DFT results

crystal  space group  system  method  remark  cell volume per atom [A^3/atom]  expt.
orthorhombic ordered SrMgSi$_{0.5}$Ge$_{0.5}$  Pmc2$_1$  -  MACE-MPA-0 (machine-learned potential)  -  25.7  -
trigonal ordered Ta$_{0.5}$Nb$_{0.5}$N  P$\bar{3}$m1  +1.5% (11$\bar{2}$0) biaxial strain  r2SCAN  -  11.0  -
CaMg2Co  Cmcm  -  PBEsol  -  20.9  -
IrCo5Ni  Cmmm  +2% biaxial strain in the (100) plane  PBEsol  -  11.1  -
tetragonal MoCoFe$_2$  P4/mmm  -  MACE-MPA-0 (machine-learned potential)  -  11.7  -
trigonal NbSn$_2$S$_5$Se  P3m1  -  r2SCAN+rVV10  -  22.3  -
trigonal Ta$_3$Co$_7$MoAl  P3m1  -  HSEsol  doubtful  13.3  -
monoclinic Mg$_2$ZnGeO$_4$  C2/m  -  r2SCAN  -  10.4  -
CoNiZrSi2  F222  -  PBEsol  -  13.3  -
tetragonal ordered Cd$_{0.4}$Hg$_{0.4}$Zn$_{0.2}$Se  I$\bar{4}$m2  -  PBEsol  -  27.3  -
monoclinic CsCr$_5$Se$_8$  C2/m  at 0.5 GPa  PET-OMat-S (machine-learned potential)  -  22.4  -
rhombohedral SrGeF  R$\bar{3}$m  -  HSEsol  -  20.3  -
monoclinic Ga$_6$As$_3$P$_2$Sb  Cm  +2% uniaxial strain parallel to [001]  PET-MAD-S 1.6 (machine-learned potential)  -  23.3  -
Fe2PtCu2Ni2  C2/m  -  r2SCAN  -  12.0  -
monoclinic Pd$_8$AgGe$_2$  C2/m  -  r2SCAN  -  15.3  -
trigonal NiTi  P31m  at 4 GPa  PBEsol  -  12.7  NiTi (P21/m) at ambient pressure: volume 13.73 Å³/atom (diffraction)